| Formula | Symmetry | Functional | Remark | Result | experiment |
|---|---|---|---|---|---|
| NiMn$_{4}$Li$_{4}$As$_{4}$ | P4mm | r2SCAN | - | largest atomic magnetic moment 3.89 μ_B; saturation magnetization 0.00 T; absolute spin polarisation at the Fermi level 0.0 %; FM stabilisation energy against the most favourable competing order -250 meV per magnetic atom | - |
| ZnMg$_{5}$As$_{4}$ | P3m1 | r2SCAN+rVV10 | - | E$_{f}$ -0.68 eV/atom | - |
| Sc$_{2}$CuKSe$_{4}$ | Cmcm | r2SCAN+rVV10 | - | atomic volume 22.7 Å^3/atom | - |
| BaSb$_{2}$O$_{4}$ | Pbcn | r2SCAN+rVV10 | - | atomic volume 17.4 Å^3/atom | - |
| PdSeS | P2$_{1}$/c | vdW-DF3-opt2 | - | atomic volume 20.3 Å^3/atom | - |
| RhTl$_{2}$NaF$_{6}$ | Fm$\bar{3}$m | r2SCAN | - | E$_{f}$ -2.19 eV/atom | - |
| NaInAl2S4 | P4/mcc | r2SCAN+rVV10 | - | atomic volume 21.0 Å^3/atom | - |
| Si$_{2}$O$_{2}$NF | P2$_{1}$ | optB86b-vdW | - | calculated minimum vertical gap of the isolated monolayer minus its band gap 0.00 eV; depth of the highest occupied state below the vacuum level in an isolated layer 8.33 eV; vacuum level difference across the freestanding monolayer 0.00 eV; calculated band gap shift of the free-standing single layer relative to the bulk 0.20 eV; net sheet magnetisation of a free-standing layer 0 μB per nm² | - |
| KLaPt2S6 | C2/m | r2SCAN | - | calculated direct gap E$_{g}$^dir 1.47 eV | - |
| Ni$_{4}$Mg$_{3}$O$_{8}$ | C2/m | r2SCAN+U | - | E$_{f}$ -1.91 eV/atom | - |
| IrKS$_{2}$ | R$\bar{3}$m | r2SCAN+rVV10 | - | density ρ 6.24 g/cc; formation energy ΔE$_{cp}$ relative to the most competing phases -82 meV per atom; crystal binding energy relative to isolated atoms 4.55 eV/atom | - |
| Ge3Te2Se | P31m | r2SCAN+D4 | - | net spin moment 0.00 Bohr magnetons per atom | - |
| CrAl$_{3}$O$_{6}$ | R3 | r2SCANh | - | calculated direct gap E$_{g}$^dir 5.10 eV; density ρ 4.35 g/cc | - |
| CuLaSi | P6$_{3}$/mmc | PBE | - | density ρ 5.91 g/cc; formation energy ΔE$_{cp}$ relative to the most competing phases -68 meV per atom; crystal binding energy relative to isolated atoms 4.72 eV/atom; DOS at E$_{F}$ 0.36 per eV per atom | - |
| MnSr$_{4}$O$_{5}$ | C2 | r2SCAN+U | - | net spin moment 0.00 Bohr magnetons per atom | - |
| K3BO3 | P63/m | PBE | - | atomic volume 24.3 Å^3/atom | - |
| ScThSi | P4/nmm | r2SCAN | - | E$_{f}$ -0.63 eV/atom | - |
| MnBi$_{2}$Te$_{4}$ | R$\bar{3}$m | r2SCAN+rVV10 | - | calculated direct gap E$_{g}$^dir 1.04 eV | band gap = 0.17 eV (single crystal, 30 K, infrared interband onset) |
| A15 Mo$_{3}$Si | Pm$\bar{3}$n | PBE | - | modulus of rigidity (G) 129 GPa; Young's modulus of elasticity 330 GPa | Young's modulus = 295 GPa (A15) |
| EuWN2H | P4/mmm | r2SCAN | - | net spin moment 1.31 Bohr magnetons per atom | - |
| Y$_{2}$GdAs$_{2}$ | Immm | r2SCAN | - | net spin moment 0.00 Bohr magnetons per atom | - |
| La4Pb3 | I-43d | PBE | - | E$_{f}$ -0.63 eV/atom | formation enthalpy = -489 kJ/mol, or -0.724 eV per atom (give or take 0.022, at 300 K, by direct isoperibol calorimetry) |
| Cr$_{2}$O$_{3}$ | R$\bar{3}$c | r2SCAN+U | - | density ρ 5.20 g/cc | density = 5.21 g/cm³ (specific gravity) |
| NaCl$_{3}$ | Cmcm | r2SCAN | - | E$_{f}$ -1.05 eV/atom | - |
| Pd3S | Cmcm | r2SCAN | - | atomic volume 15.8 Å^3/atom | - |
| PtRb$_{2}$BrCl$_{3}$ | Amm2 | HSEsol | - | calculated E$_{g}$ 3.33 eV | - |
| VRuO$_{4}$ | Cc | r2SCAN | the magnetic order is undecided | largest atomic magnetic moment 0.51 μ_B; saturation magnetization 0.00 T; absolute spin polarisation at the Fermi level 0.0 %; FM stabilisation energy against the most favourable competing order -2 meV per magnetic atom | - |
| Be4NpN4 | I4/m | r2SCAN | - | atomic volume 8.4 Å^3/atom | - |
| Cu2ZnGa2S5 | C222 | HSE06 | - | calculated direct gap E$_{g}$^dir 2.19 eV | - |
| CsBiMgF6 | F-43m | HSE06 | - | atomic volume 17.9 Å^3/atom | - |
| HgSb$_{2}$Se$_{4}$ | C2/m | r2SCAN+rVV10 | - | net spin moment 0.00 Bohr magnetons per atom | - |
| rock-salt LiCl | - | r2SCAN | - | density ρ 2.11 g/cc; formation energy ΔE$_{cp}$ relative to the most competing phases -2017 meV per atom; crystal binding energy relative to isolated atoms 3.51 eV/atom | density = 2.068 g/cm³ (rock salt, 295 K, X-ray density), cohesive energy = 689.66 kJ/mol, or 3.5739 eV per atom (standard enthalpy of atomisation at 298 K) |